epsilon-CoSi was studied in vdW-DF2, where its cell parameter a equals 4.522 Å. As measured, it has a = 4.447 Å (FeSi type (B20), X-ray diffraction). La₄Cu₆MnS₁₀ [No. 2] was studied in optB88-vdW, where its volume per atom equals 19.5 Å3/atom. Measurements on it find a volume of 19.36 Å³/atom (diffraction).